At the SevenNet-l3i5 (machine-learned potential) level, WV$_7$CN$_5$ (Amm2, no. 38) (remark: without LO-TO splitting) shows an ω$_{max}$(Γ) of 717 1/cm.
At the MACE-MPA-0 (machine-learned potential) level, CrHfN$_2$ (P$\bar{3}$m1, no. 164) shows a wavenumber of the lowest-lying optical phonon at the Brillouin zone centre (negative if imaginary) of 107.9 1/cm.
At the DFT-PBE level, MoV$_3$Ti$_2$N$_6$ (P3m1, no. 156) (at 5 GPa) shows a density of states within about 0.4 eV of the Fermi energy of 0.676 states/eV per atom.
At the DFT-PBEsol level, CoPtSi$_2$ (Pmn2$_1$, no. 31) shows a formation energy from the elements of -0.69 eV/atom.
According to DFT-HSE06, manganese(II) chloride (C2/m, no. 12) (-2.4% biaxial strain in the (001) plane) has a theoretical VBM–CBM gap of 4.80 eV.
According to PET-OMAD-S (machine-learned potential), hafnium oxide (P3$_1$21, no. 152) has an average volume per atom of 24.2 Å^3/atom. Measurements on HfO2 (P21/c) find a volume of 11.53 Å³/atom (diffraction).
According to HSE06+D3(BJ), Zn$_2$HgMg$_2$Te$_5$ (R3m, no. 160) (R3m order with 12% unlike pairs) (remark: doubtful: it includes the strain energy of another functional's geometry) has an energy relative to the R3m ordering with 0% unlike pairs of -0.204 meV atom⁻¹.
At the PBE+D3 level, Ga$_2$CaP$_2$ (P6$_3$/mmc, no. 194) (remark: without LO-TO splitting) shows an ω$_{max}$(Γ) of 323 1/cm.
According to DFT-PBE, Ti$_3$MoSi$_2$Ge$_2$ (Pmm2, no. 25) has an average volume per atom of 15.7 Å^3/atom.
According to DFT (LDA), GaMo$_4$Se$_8$ (F$\bar{4}$3m, no. 216) (+1.6% biaxial strain in the (001) plane, other dimensions held) (remark: doubtful: the smearing may have much effect on the result) has a net magnetic moment μ of 0.01 μ_B/atom.
According to DFT (LDA), Nb3AsP2 (C2) (remark: doubtful: it includes the strain energy of another functional's geometry) has a formation energy from the elements of -0.98 eV/atom.
According to DFT-PBE, GeSi$_5$N$_8$ (Pm, no. 6) has a wavenumber of the lowest-lying optical phonon at the Brillouin zone centre (negative if imaginary) of 152.5 1/cm.
According to DFT-PBEsol, FeLiP (P4/nmm, no. 129) has a density of states within about 0.2 eV of the Fermi energy of 0.518 states/eV per atom.
At the EAM (force field) level, Al$_{11}$NiTa$_4$ (C222, no. 21) (+1% biaxial strain in the (001) plane) (remark: doubtful: it relaxed to a cell whose proportions differ from the given one's by over 8%) shows an average volume per atom of 17.7 Å^3/atom.
At the Tersoff (force field) level, Ge$_3$Si$_5$ (Pmm2, no. 25) (+4.5% biaxial strain in the (001) plane, other dimensions held) shows an E(ε) − E(0) of 49.03 meV atom⁻¹ and an average in-plane stress (σ$_{xx}$ + σ$_{yy}$)/2 (tensile > 0) of 7.576 GPa.
At the DFT-PBE level, TaTi$_2$CrC$_4$ (Cmmm, no. 65) shows a longest Cr bond length in the first coordination shell of 2.127 Å.